At the HSE06 level, Ti₃Na₂O₇ (P2₁/m, No. 11) shows a theoretical minimum direct band gap of 4.84 eV. In the lab, it shows an optical gap of 3.7 eV (pristine, undoped, UV-vis diffuse reflectance).
At the HSE06 level, GaNaH₄ (Cmcm, No. 63) shows a theoretical VBM–CBM gap of 5.93 eV.
According to HSE06, CaNaP (P4/nmm, No. 129) has a theoretical VBM–CBM gap of 2.12 eV.
At the PET-OMAD, quasi-harmonic to first order (on a structure that the potential relaxed and DFT didn't) level, TaSbAs (C2/m, No. 12) shows a MLIP-predicted CLTE at T = 300 K, averaged over the three axes of 7.8 ×10⁻⁶ K⁻¹, a mean α_L (ML potential, 300–1000 K) of 8.0 ×10⁻⁶ K⁻¹ and a Grüneisen parameter γ at 300 K (MLIP) of 1.38.
At the HSE06 level, Cd₂P₂Se₆ (R-3, No. 148) shows a theoretical VBM–CBM gap of 2.14 eV. Experimentally, Cd2P2Se6 (R-3) has a band gap of 2.28 eV (rhombohedral).
At the r²SCAN level, W₂LaCsO₈ (P4/nnc, No. 126) shows a density of 6.11 g cm⁻³, a decomposition energy ΔE_d (compound minus competing phases) of 9 meV per atom and an E_coh of 6.36 eV per atom.
According to PBE, ordered Hf₀.₅Ti₀.₅Ga (P4/mmm, No. 123) has a density of 8.85 g cm⁻³, a decomposition energy ΔE_d (compound minus competing phases) of 84 meV per atom, an E_coh of 4.64 eV per atom and a density of states at the Fermi level of 0.70 per eV per atom.
At the r2SCAN+rVV10 with independent particles and HSE06's gap, at 589 nm level, TaBa₂N₃ (C2/c, No. 15) shows an optical birefringence at λ = 589 nm (provided ħω is below the direct bandgap) of 0.068 and an index of refraction at λ = 589 nm (if hν is below the direct bandgap) of 2.51.
According to r2SCAN+rVV10, BaICl (Pnma, No. 62) has a volume of 34.3 A^3/atom.
According to r²SCAN, orthorhombic InLaO₃ (Pnma, No. 62) has a magnetic moment of 0.00 μ_B/atom.
At the r2SCAN, from the Fermi surface level, LaPt (Cmcm) shows a direction-averaged plasma frequency of 5.25 eV.
According to r2SCAN+rVV10, TlNaF₄ (P4/mmm, No. 123) has a density of 6.61 g cm⁻³, a decomposition energy ΔE_d (compound minus competing phases) of -16 meV per atom and an E_coh of 3.59 eV per atom.
According to r²SCAN, TaNi3 (Pmmn) has a magnetic moment of 0.00 μ_B/atom.
According to r2SCAN+rVV10, AlNaSe₂ (Fdd2, No. 43) has a maximum electromechanical coupling coefficient k_t² of 15.1 %, a highest longitudinal piezoelectric stress constant of 0.76 C/m², a maximum effective transverse piezoelectric coefficient e31,f of 1.40 C/m², a maximum energy harvesting figure of merit e31,f²/ε of 20.0 GPa and a maximum thickness-shear electromechanical coupling coefficient k² of 32.3 %.
According to r²SCAN, Zn₂CuPd (Fm-3m, No. 225) has a magnetic moment of 0.00 μ_B/atom.
According to r²SCAN, defect chalcopyrite In₂HgTe₄ has a volume of 36.3 A^3/atom. As measured, it has a volume of 33.81 Å³/atom (diffraction).
According to r²SCAN, BeUB₁₂ (F-43m, No. 216) has a 1/α at 30.4 nm (TDDFT) of 31.3 nm, a 1/α at 58.4 nm (TDDFT) of 6.8 nm, a TD-DFT reflectivity R at λ = 30.4 nm of 1.96 % and a TD-DFT reflectivity R at λ = 58.4 nm of 33.0 %.
According to r²SCAN, WCa₂O₂N₂ (Imma, No. 74) has an E_f of -1.96 eV per atom.
At the r²SCAN level, RbVTeO6 (P21) shows a theoretical minimum direct band gap of 2.25 eV.
According to r2SCAN+rVV10, As₂O (Pmn2₁, No. 31) has a frequency of the softest optical mode at the Brillouin-zone center of 83 cm⁻¹ and a wavenumber of the highest vibrational mode at the Brillouin zone center with TO–LO splitting of 733 cm⁻¹.
At the r2SCAN+rVV10, averaged at 300 K level, PbBI₅ (P4/n, No. 85) shows an avg. m_h* of 0.48 m₀.
At the r²SCAN level, AsSeI (P21/c) shows a r2SCAN high-frequency relative permittivity of 8.76.
According to r²SCAN, Ca2NiIrN2 (Pmmm) has an E_f of -0.75 eV per atom.
According to r²SCAN, PdLi₃NaH₄ (P-43m, No. 215) has an E_f of -0.37 eV per atom.
According to r²SCAN, TiP₂ (P4/nmm, No. 129) has a volume of 14.3 A^3/atom.
According to r²SCAN, Zn₃SrO₄ (P6₃mc, No. 186) has a volume of 13.7 A^3/atom.
At the r²SCAN level, In₂Pd₃Ti (P-3m1, No. 164) shows a spectral bandwidth of optical hyperbolicity of 0.00 eV, a C* value in CIELAB colour space of 10, a lightness L* of 79, an a* value of 6, a b* of 8 and a minimum principal-axis plasma energy ħω_p,min of 2.44 eV.
At the r2SCAN+rVV10 level, KCsTeS₂ (Cmc2₁, No. 36) shows a theoretical minimum direct band gap of 1.60 eV.
At the HSE06 level, KBS₃ (Cc, No. 9) shows a theoretical minimum direct band gap of 3.44 eV.
According to HSE06, NaN3 (R-3m) has an E_f of -0.01 eV per atom. Measurements on NaN3 (R-3m) find a formation enthalpy of 22 kJ/mol (298 K).
According to PBEsol, Reuss's bound at 300 K, CaBe2Ge2-type Ni₂PrAs₂ has a bulk modulus in the Reuss approximation at 300 K calculated with the PBEsol functional of 127 GPa.
At the r2SCAN+rVV10 level, Zn₂NH₂F₃ (Pnma, No. 62) shows a volume of 11.4 A^3/atom.